First-principles data

With PBEsol on HSE06 geometries, we obtain for the complex formed by a substitutional Zn impurity and a substitutional Al impurity in Si (charge 0, spin 1/2, about Cs symmetry, nucleus: Si with 4 Si at 2.35 to 2.36 Å, 3.8 Å from the atom with the most spin, mean of 2 alike) (remark: the cell is far too small for this state) a Voronoi spin population of the atom of 0.019 electrons.
With r2SCAN+rVV10, we obtain for the reaction Ge (adatom) + In (top layer) → Ge (top layer) + In (adatom) (incorporation of an adatom) on InN(11-20) clean surface (in-plane supercell area 1.40 nm²) an avg. Ge-substrate bond distance (adatom) of 2.54 Å and a ⟨r⟩ of the Ge–host bonds with Ge embedded in the topmost layer of 1.79 Å.
Calculations on the band of the Al-N stretch of NH3 bonded to Al (mixed with the motion of the slab's own bonds; wag of NH2 bonded to Al; 4 modes per cell) on AlN(0001) with a full mixed monolayer on the first-layer Al atoms (75% NH2, 25% NH3) (1.0 nm² per periodic cell) with r2SCAN+rVV10 (remark: the slab has an unscreened polarization field) yield an intensity-weighted ⟨ν̃_harm⟩ of 581 cm⁻¹ and a harmonic wavenumber after deuteration (H → D) of 510 cm⁻¹.
With ωB97M-V//ωB97X-D3(BJ), we obtain for the gas-phase dissociative ionization e⁻ + InF3(NHMe2) → InF2(NHMe2)⁺ + F + 2 e⁻ (remark: not checked against measurements) a thermochemical onset at 0 K of 12.05 eV.
Calculations on an isolated neutral H–P atom pair (state: lowest found, energy reference: free atoms) with scalar-relativistic CCSD(T) (remark: not checked against measurements) yield an interatomic potential at 0.05 Å of 3137.3 eV, an interatomic potential at 0.07 Å of 2019.8 eV, an interatomic potential at 0.1 Å of 1217.5 eV, an interatomic potential at 0.125 Å of 861.5 eV, an interatomic potential at 0.15 Å of 636.9 eV and an interatomic potential at 0.2 Å of 382.3 eV.
Calculations on the surface reaction BHBr2_ads → BBr2_ads + H_ads on single-crystal Mo(110) with rev-vdW-DF2 (remark: this method missed its lab check; only an estimate, as no saddle converged; a reactant or product has no intact minimum; further bonds break past the saddle) yield an intrinsic activation energy of the surface step, from the adsorbed reactant of 0.52 eV and an E_TS − E(gas-phase reactant) of -2.25 eV.
With ωB97X-D3(BJ), we obtain for the reactant complex of the gas-phase reaction CoCp(CO) + Si(NH2)4 → CoH(NHSi(NH2)3)Cp(CO) (triplet; second reactant: a molecular model of an amino group; surface modeled: silicon nitride) a relative entropy at 298 K and 1 bar (vs. separated reactants) of -153.9 J/(mol K), a net charge of the first reactant fragment from Hirshfeld population analysis of -0.18 e and a fragment spin population of reactant 1 of 1.95.
Calculations on Sb on Ga's site in InGaZnO4 [P2/m] (Ga and Zn ordered in rows, charge +1, spin 1/2, about Cs symmetry, nucleus: O with 1 Ga at 1.91 Å, 2 Zn at 2.06 Å and 1 Sb at 2.15 Å, 2.15 Å from the atom with the most spin) with HSE06 (remark: this charge is never the stable one) yield a ¹⁷O A-tensor eigenvalue of smallest magnitude of -62.1 MHz, an intermediate-magnitude principal value of the ¹⁷O hyperfine tensor of -62.2 MHz, a ¹⁷O principal hyperfine coupling constant (largest in magnitude) of -93.5 MHz and a core spin-polarisation contribution to A_iso(¹⁷O) of 7.38 MHz.
Calculations on an In atom (neighbours O at 2.06, 2.09, 2.17 and 2.20 Å; H at 1.94 and 1.97 Å; nearest metal Zn at 3.02 Å; 1.92 Å from the defect) at an O vacancy holding two H (charge 0; as two H on metals; the missing O was bonded to 4 In; nearest metals In at 1.9 Å, In at 2.2 Å, In at 2.4 Å, In at 2.4 Å and Ga at 3.4 Å) in a-InGaZnO (In:Ga:Zn = 3:1:2) with LAK on r2SCAN geometries (remark: such values missed their lab check, which had only other elements; a learned potential made the glass) yield an indium-115 quadrupolar coupling C_Q of 102 MHz and an asymmetry parameter of the nuclear quadrupole interaction of 0.78.
Calculations on Al0.67Sc0.33N, layered hexagonal, buckling suppressed by constraint, Si dopant on 12.5% and compensating V_cation on 4.17% of cation sites (fully relaxed, single Al24Sc16Si6N48 SQS) with r2SCAN (remark: the same calculation in HSE06 missed its lab check) yield a calculated band-gap energy (counting any defect levels) of 2.2 eV.
With HSE06-D3(BJ)//r2SCAN+rVV10, we obtain for H2 adsorbed on amorphous SiO2 with 4.1 OH per nm², carrying the product of O-H* + MoO2Br2 → O-MoO2Br* + HBr (1.45 nm² cell) (remark: not checked against measurements; one patch of a glass that a learned potential made; the slab has a lower form) a molecular adsorption energy (negative if bound) of -0.17 eV.
With PBE0-D3(BJ), we obtain for the gas-phase reaction AlMe2(NMe2) → AlMe2 + NMe2 (remark: not checked against measurements) a BDE at 298 K of 376.2 kJ/mol and a ΔS of reaction at T = 298 K and p = 1 bar of 187 J/(mol K).
Calculations on the surface reaction CH3NC_ads → CH2NC_ads + H_ads on single-crystal Rh(111) with harmonic transition-state theory on r2SCAN+rVV10//rev-vdW-DF2 (remark: the same calculation in rev-vdW-DF2 missed its lab check on barriers; the slab's lower magnetic state isn't used) yield a lg(k_fwd/s⁻¹) at 200 °C of 4.5, a lg(k_fwd/s⁻¹) at 300 °C of 5.6, a lg(k_fwd/s⁻¹) at 400 °C of 6.4 and a log10 of the site-normalized backward rate constant in s⁻¹ at unit coverages, 300 °C of 6.6.
With r2SCAN+rVV10, we obtain for Hf on B's site in h-BN [P63/mmc] a closest hafnium–nitrogen distance, charge state +1 of 1.92 Å, an off-center displacement of Hf (charge state +1) of 1.07 Å, a closest hafnium–nitrogen distance, charge state 0 of 1.95 Å, an off-center displacement of Hf (charge state 0) of 1.20 Å, a closest hafnium–nitrogen distance, charge state -1 of 2.02 Å and an off-center displacement of Hf (charge state -1) of 1.29 Å.
With rev-vdW-DF2, we obtain for the PdAl(110) surface [P2_13] (outer planes as cut: AlPd/Pd/Pd/AlPd at depths of 0.0/0.7/1.0/1.7 Å) (remark: not checked against measurements) a surface energy (at mid-range chemical potentials) of 2.0 J m⁻², a surface energy (Al-poor limit) of 1.8 J m⁻² and a surface energy (Al-rich limit) of 2.2 J m⁻².
Calculations on Mo/Cu(2 ML)/Ir(111) (single adatom, pseudomorphic film) with r2SCAN+rVV10 (remark: the adatom is metastable, as it's lower once it enters or rearranges the surface; functionals disagree on its spin; the added element's arrangement is assumed) yield an exchange-reaction energy with a surface atom of -0.940 eV.
With PBEsol (partly with r2SCAN force constants) + Boltzmann transport (3- and 4-phonon and isotope scattering), we obtain for wurtzite InN [P63mc] (averaged over directions) (remark: the host's gap nearly or wholly closes in this functional; only informally compared with measurements) a k_L (T = 200 K) of 196 W m⁻¹ K⁻¹, a k_L (T = 300 K) of 112 W m⁻¹ K⁻¹, a k_L (T = 400 K) of 76.6 W m⁻¹ K⁻¹ and a k_L (T = 600 K) of 45.2 W m⁻¹ K⁻¹. Experiment gives it a thermal conductivity of 120 W/(m K) (295 K).
Calculations on substitutional Ni at a top-layer Al site of the Al/Co-terminated CoAl(110) surface with RPBE on rescaled rev-vdW-DF2 geometries (remark: the same calculation in rev-vdW-DF2 missed its lab check on pure metals) yield a Ni-for-Al replacement energy (reference states: ferromagnetic solid for Ni, elemental solid for Al) of 1.66 eV and a solute segregation energy (zero at the corresponding site 4.1 Å deep, negative where this site is more stable) of -0.05 eV.
With r2SCAN-D4//ωB97X-D3(BJ), we obtain for gaseous Zn(CF3)2 (name: bis(trifluoromethyl)zinc) (remark: this method's mean absolute error is over its lab check's limit) a vertical ionisation energy (VIE) of 10.57 eV.
With HSE06-D3(BJ)//r2SCAN+rVV10 with a CCSD(T) cluster correction, we obtain for the reaction SiH3(g) + H* → SiH4(g) (abstraction by a radical) at a surface Si atom on H-covered 4H-SiC(0001) (0.98 nm² cell) (remark: not checked against measurements) a precursor-state adsorption energy before reaction (negative = bound) of -0.21 eV, a reaction energy ΔE, separated reactants → separated products of -0.01 eV, an energy change from separated reactants to products still adsorbed on the surface of -0.15 eV and an energy required to desorb the gaseous product of 0.14 eV.
Calculations on two H sitting in one O vacancy of amorphous In-Ga-Zn oxide having In:Ga:Zn = 2:1:3 with HSE06 (relaxed in HSE06) (remark: a learned potential made the glass; not checked against measurements) yield a lowest single-hop barrier, standard deviation over sites (q = 0, H moves among the metals) of 0.60 eV.
Calculations on Zn replacing In in ordered In0.75Al0.25As [P-43m] (ordered alloy) with r2SCAN+rVV10 with HSE06 band edges + a hydrogenic model with r2SCAN's band mass (remark: spin-orbit coupling matters here, and is left out; this method missed its lab check) yield an acceptor ionization energy (0/-1) of 0.04 eV and a (0/-1) charge transition level below the CBM of 0.99 eV.
Calculations on an O atom (bonded to 3 In; 3.23 Å from the defect) at an O vacancy holding one H (charge -1; as H on metal; the missing O was bonded to 3 In and 1 Ga; nearest metals Ga at 1.7 Å, In at 2.4 Å, In at 2.6 Å, In at 2.9 Å and In at 3.4 Å) in a-InGaZnO (In:Ga:Zn = 3:1:1) with HSE06 on r2SCAN geometries (remark: such values missed their lab check; a learned potential made the glass; it may ionize in a larger cell; metals trap two of the electrons, and in HSE06 such forms are almost never as stable as charge +1; includes a lasting rearrangement of the glass) yield a ¹⁷O quadrupole coupling constant (C_Q) of 5.10 MHz.
With r2SCAN, we obtain for silicon-doped tetragonal-phase ZrO2 (P42/nmc), doping level 6.25% of cation sites (Zr30Si2O64 SQS supercell, one configuration, matched to the polar phase's (111) plane at -3% biaxial strain, own lowest-energy orientation) (remark: the same calculation in r2SCAN+rVV10 missed its lab check; the tetragonal cell is distorted, and is tetragonal only on average) an energy relative to the antipolar Pbca film of -96.8 meV per formula unit.
With transition-state theory on rev-vdW-DF2//r2SCAN+rVV10, we obtain for Mo(C6H6)2 adsorbed on bare Ru(0001) (1.01 nm² cell, gas at 10 Pa) (remark: this method missed its lab check on desorption; a structure isn't fully relaxed; crowded by its periodic images; the adsorbed molecule has a nearly broken bond) a log10 of the equilibrium fractional coverage by the intact molecule at 250 °C, ignoring reactions of 0.0.
Calculations on MoCl5 adsorbed on a full inhibitor layer of (dimethylamino)trimethylsilane (bound by SiMe3(NMe2) → SiC5H14N* + ½ H2; 2.0 per nm²) on bare W(110) (1.48 nm² cell) with transition-state theory on optB88-vdW//r2SCAN+rVV10 (remark: not checked against measurements; the inhibitors move aside, over an unknown barrier; with estimated vibrations) yield an activation energy for molecular desorption from the Arrhenius equation at 400 °C of 5.30 eV, a 250 °C rate constant for desorption as the intact molecule, as log10(k/s⁻¹) of -32.4, a 400 °C rate constant for desorption as the intact molecule, as log10(k/s⁻¹) of -21.0 and a 550 °C rate constant for desorption as the intact molecule, as log10(k/s⁻¹) of -13.8.
Calculations on cerium-doped tetragonal-phase HfO2 (P42/nmc), doping level 3.12% of cation sites (fully relaxed, single Hf31CeO64 SQS) with r2SCAN+rVV10 yield an effective coordination number of cerium of 7.6, a mean bond length around Ce of 2.287 Å, an effective coordination number of hafnium of 6.6, a mean bond length around Hf of 2.141 Å, an effective coordination number of oxygen of 3.3 and a mean bond length around O of 2.145 Å.
Calculations on gaseous Ti(NCO)(OMe)3 (name: (isocyanato)trimethoxotitanium) with ωB97X-D3(BJ) yield an energy of zero-point vibrations of 3.796 eV.
With r2SCAN, we obtain for monoclinic (P21/c) ZrO2 with Mg on 3.12% of the cation sites and compensating vacancies on 1.56% of the O sites (clamped to the polar phase's (111) plane at +3% biaxial strain, in its own lowest orientation, one quasi-random Zr31MgO63 cell) (remark: not checked against measurements) a shortest pseudocubic lattice parameter of 5.015 Å, an intermediate edge length of the pseudocubic cell of 5.185 Å and a largest pseudocubic lattice parameter of 5.359 Å.
Calculations on the reaction Mo(CO)6 → MoC6O6(NH2)* (in which the surface's Si-N bond parts, with what it took from the surface in brackets) at a full inhibitor layer of butanoic acid (bound by nPrCOOH + NH2* → C4H7O2* + NH3; 4.3 per nm²), less one molecule per cell, on amorphous Si3N4 surface with 4.3 NH2 nm⁻² and 4.3 NH nm⁻² (at a gas pressure of 10 Pa, in a 1.16 nm² simulation cell) with transition-state theory on ωB97M-V//r2SCAN+rVV10 (remark: not checked against measurements; its edge-sharing tetrahedra may be unusually reactive; one patch of a glass that a learned potential made; the slab has a lower form; with estimated vibrations) yield a log10 of the net rate per site in s⁻¹ at 150 °C, ignoring competing reactions of -16.0, a log10 of the net rate per site in s⁻¹ at 250 °C, ignoring competing reactions of -13.0 and a log10 of the net rate per site in s⁻¹ at 350 °C, ignoring competing reactions of -11.9.
Calculations on the reaction TiCpCl3(g) + 7/4 Si2H6(g) → TiSi2(s) + 3/2 SiCl2(g) + 5/2 C2H4(g) + 11/4 H2(g) with RPBE//rev-vdW-DF2 (remark: this method missed its lab check, putting depositions too far uphill) yield a ΔE_rxn (electronic) of 2.07 eV, a reaction free energy at 200 °C with each gas at 1 bar of -0.35 eV, a reaction free energy at 300 °C with each gas at 1 bar of -0.87 eV and a reaction free energy at 400 °C with each gas at 1 bar of -1.37 eV.
With transition-state theory with Eckart tunneling on r2SCAN-D4//ωB97X-D3(BJ), we obtain for the gas-phase protolysis Pt(CH3)3Cp + HCOOH → Pt(HCOO)(CH3)2Cp + CH4 (remark: the same calculation in ωB97M-V missed its lab check on rates) a log₁₀ of the second-order rate constant (cm³ molecule⁻¹ s⁻¹) in the infinite-pressure limit at 100 °C of -28.4, a log₁₀ of the second-order rate constant (cm³ molecule⁻¹ s⁻¹) in the infinite-pressure limit at 200 °C of -25.8, a log₁₀ of the second-order rate constant (cm³ molecule⁻¹ s⁻¹) in the infinite-pressure limit at 300 °C of -24.0 and a log₁₀ of the second-order rate constant (cm³ molecule⁻¹ s⁻¹) in the infinite-pressure limit at 400 °C of -22.7.